Within r²SCAN, In4B (P4/mmm) is found to have a volume of 23.2 Å³ per atom.
Ca4NiO5 (C2/m) was studied in r²SCAN+U, where its volume equals 12.8 Å³ per atom.
Within PBEsol, C3V3W2 (I4/mmm) is found to have a volume of 10.7 Å³ per atom.
Within r²SCAN, Au2InLaO4 (P-1) is found to have a volume of 16.8 Å³ per atom.
SiO2 (Pnma) was studied in r²SCAN, where its volume equals 11.6 Å³ per atom. Experimentally, SiO2 (P3221) has a volume of 12.55 Å³/atom (diffraction).
Within r²SCAN+U, NbNi3O6 (P21/c) is found to have a volume of 10.6 Å³ per atom.
Within r²SCAN, HfRhV6 (P1) is found to have a volume of 14.4 Å³ per atom.
Within r²SCAN+rVV10, Al2S3 (aluminum sulfide) (R3m) (NM calculation) is found to have a volume of 19.5 Å³ per atom.